DFT results

Within r2SCAN+rVV10, Cl2CoO2Sr2 [I4/mmm, No. 139] is found to have a largest atomic moment of 2.39 μB, a magnetisation of 0.00 T and a lead of parallel spins over the best other order of -113 meV per magnetic atom.

MgFe3B8O16 [C2] was studied in r2SCAN+U, where its largest atomic moment equals 3.46 μB, its magnetisation equals 0.00 T and its lead of parallel spins over the best other order equals -5 meV per magnetic atom.

CrCs2FeS4 [Imm2, No. 44] was studied in DFT-r2SCAN, where its largest atomic moment equals 3.59 μB and its magnetisation equals 0.37 T.

Within r2SCAN+U, clinopyroxene cobalt metagermanate is found to have a largest atomic moment of 2.62 μB, a magnetisation of 0.00 T and a lead of parallel spins over the best other order of -4 meV per magnetic atom. Experiment gives CoGeO3 (C2/c) an ordered moment of 4.39 μB (single crystal, for Co, 3 K, single-crystal neutron diffraction).